DFT results

- Al₄As₂BSb₃ [#160]: DFT-HSE06 calculated bandgap energy 0.0 eV
- CdMg₄SSe₄ [#44]: DFT-PBEsol heat of formation -1.1 eV per atom
- As₂In₅Sb₃ [#119]: DFT-PBEsol elastic modulus C44 28.99 GPa, VRH Poisson's ratio 0.297, estimated Vickers hardness (empirical correlation) 3.349 GPa, longitudinal sound velocity v_l (polycrystalline) 3.682 km/s, aggregate shear-wave velocity V_S 1.980 km/s, elastic-constant Debye temperature T_D 207.4 K
- InAl4P3As2 [Imm2], -1.2% biaxial strain in the (001) plane: DFT-HSE06 softest optical mode frequency at q = 0 (negative if unstable) 68.39 cm-1
- Ba₂Ni₂In intermetallic [#166], pressurized to 1 GPa: DFT-r2SCAN softest optical mode frequency at q = 0 (negative if unstable) 31.59 cm-1
- CdHg₃S₂Te₂ [#38]: DFT-HSE06 (remark: doubtful: the gap is so narrow that the bands may be inverted) directional harmonic mean hole mass ⟨1/m_h*⟩⁻¹ 0.075 m_e
- CaIr₂SiSn [#107]: DFT-r2SCAN DOS within ~0.2 eV of E_F 0.271 states/eV per atom
- double perovskite Ba₂NbO₆Sc: DFT (LDA) calculated minimum direct band gap 2.723 eV
- LaIr intermetallic [#194]: rSCAN DOS within ~0.2 eV of E_F 0.351 states/eV per atom, average electron speed at the Fermi level 4.864 10⁵ m/s
- CaF2-type platinum dialuminide, sheared by +2.25% between the [001] and [110] axes: DFT-r2SCAN mean nearest-neighbour (NN) spacing 2.547 Å, minimum distance from Al to its nearest neighbors 2.547 Å, maximum first-shell bond length around aluminum 2.568 Å
- potassium calcium phosphide KCaP [#129]: DFT-r2SCAN electron band mass 0.46 m_e
- lanthanum titanium indium nitride La₅TiIn₂N₂ [#139]: HISS (remark: doubtful: the average over energy may be far from the value at the Fermi level itself, and can even change the other way) DOS within ~0.2 eV of E_F 0.417 states/eV per atom
- CdIn2S4 [P-42m]: HSE03 average volume per atom 26 Å³/atom [experimental value: CdIn2S4 (Fd-3m): volume 22.48 Å³/atom (diffraction)]
- CMg₂NTi₄ [#164]: optB86b-vdW DOS within ~0.2 eV of E_F 0.718 states/eV per atom
- NP₃Pt₂ [#4], under uniaxial strain of -4.5% in the [010] direction, other dimensions fixed: DFT-r2SCAN (remark: without LO-TO splitting) top zone-centre optical mode 748 cm-1
- stannite Cu2CdSnS4 [I-42m], +2.4% uniaxial strain along [100]: DFT-r2SCAN E(ε) − E(0) 1.635 meV per atom, uniaxial stress (tension positive) 1.063 GPa
- silver aluminum ditelluride [#115]: ωB97X softest optical mode frequency at q = 0 (negative if unstable) 51.70 cm-1
- Rb2ZnCl4 [I4/mmm]: LDA+U calculated minimum direct band gap 3.469 eV
- Mg2CoPtCu4 [I4/mmm]: MS-B86bl (remark: not the ground state) total magnetic moment per atom 0.2 μB per atom
- AuCd-type NbPt: PBEsol+DMFT maximum dynamically screened moment of a d shell in the paramagnetic state 0.187 Bohr magnetons, largest unscreened (instantaneous) d-shell local moment 1.744 Bohr magnetons, ratio of the quasiparticle effective mass to the band mass 1.125
- indium nickel silicide InNi₂Si₂ [#139]: PET-OMat-S (machine-learned potential) softest optical mode frequency at q = 0 (negative if unstable) 67.76 cm-1
- cadmium tin selenide Cd₅Sn₃Se₈ [#166], (0001)-plane biaxial strain: -3%: DFT-r2SCAN DOS within ~0.4 eV of E_F 0.136 states/eV per atom, E(ε) − E(0) 13.86 meV per atom, mean biaxial stress (tension positive) -3.103 GPa
- In₅N₄P [#160]: r2SCAN-L DOS within ~0.2 eV of E_F 0.069 states/eV per atom
- InSSeSn [#160]: DFT (LDA) DOS within ~0.2 eV of E_F 0.563 states/eV per atom, average electron speed at the Fermi level 5.346 10⁵ m/s
- 2H-MoTe2 [P63/mmc], +1.5% shear strain between [1-100] and [0001]: HSEsol calculated bandgap energy 1.2 eV [experimental value: unstrained MoTe2 (2H, P63/mmc): band gap 0.88 eV (300 K, infrared measurement at ambient conditions)]
- Nb3B4 [Immm]: optPBE-vdW DOS within ~0.2 eV of E_F 0.314 states/eV per atom
- Al₂As₂GaP [#119], uniaxial [001] strain of +1%: DFT (LDA) calculated minimum direct band gap 1.390 eV
- MnRhPtZn intermetallic [#216]: DFT-PBEsol average volume per atom 14 Å³/atom
- La4Cd3Ga [R-3m]: DFT-HSE06 calculated bandgap energy 0.0 eV
- gallium(III) antimonide-I, (110)-plane biaxial strain: -3%: DFT (LDA) average volume per atom 27 Å³/atom
- cesium rubidium iridium sulfide CsRb₂Ir₃S₆ [#8], (001)-plane biaxial strain: -2%: DFT-r2SCAN average volume per atom 21 Å³/atom
- zirconium bismuth selenide ZrBiSe [#71]: MACE-MPA-0 (machine-learned potential) average volume per atom 25 Å³/atom